Benchmark for C8H21NO4S (P-1)

Volume: calculated: rVV10 8.035 Å³/atom; r2SCAN+rVV10 7.92 Å³/atom | expt.: 8.43 Å³/atom (295 K, diffraction)